Computed values

Calculations on the (001) face of CeTh$_{2}$O$_{6}$ (space group Immm, #71) (5.8 Å slab) with DFT-HSE06 yield a computed energy band gap of 3.1 eV.
With HSE06@PBE, we obtain for the (010) face of ordered Ge$_{0.25}$Si$_{0.75}$O$_{2}$ (space group Immm, #71) (9.1 Å slab) a computed energy band gap of 4.8 eV.
When TiO2 (TiO2(B)) is measured, the band gap is 3.0 eV (n-type). With DFT-r2SCAN, we obtain for TiO$_{2}$ (space group P4$_{2}$/nmc, #137) a computed energy band gap of 2.9 eV.
With r2SCAN+SOC, we obtain for Ga$_{2}$ZrScGe$_{2}$ (space group Amm2, #38) a computed energy band gap of 0.0 eV.
With vdW-DF, we obtain for GaAl3S6 (space group Cm) a computed energy band gap of 1.9 eV.
Experiment gives bulk Sn3N4 (γ, spinel, Fd-3m) a band gap of 1.6 eV (direct, approximate). With HSEsol, we obtain for the (0001) face of β-Sn$_{3}$N$_{4}$ (3.4 Å slab) a computed energy band gap of 2.3 eV.
Calculations on the (10-10) face of Fe$_{2}$Si (space group P-3m1, #164) (10.2 Å slab) with DFT-PBE yield a computed energy band gap of 0.0 eV.
Calculations on the (010) face of Ge$_{2}$BiSbTe$_{5}$ (space group Cm, #8) (9.1 Å slab) with HSEsol (remark: doubtful) yield a computed energy band gap of 0.5 eV.
With DFT-r2SCAN, we obtain for Mg$_{2}$Ge$_{2}$C$_{2}$SeS (space group Fmm2, #42) a computed energy band gap of 0.8 eV.
Calculations on the (110) face of L10 NiFe (space group P4/mmm, #123) (8.7 Å slab) with DFT-PBE yield a computed energy band gap of 0.0 eV.
Calculations on Cd3SeTe2 (space group I-4m2) with DFT-HSE06 yield a computed energy band gap of 1.5 eV.
In the lab, bulk La2O3 (P-3m1) shows a band gap of 5.4 eV (single crystal, optical absorption edge). With DFT-PBEsol, we obtain for the (001) surface of hexagonal La2O3 (space group P-3m1) (6.0 Å film) a computed energy band gap of 3.9 eV.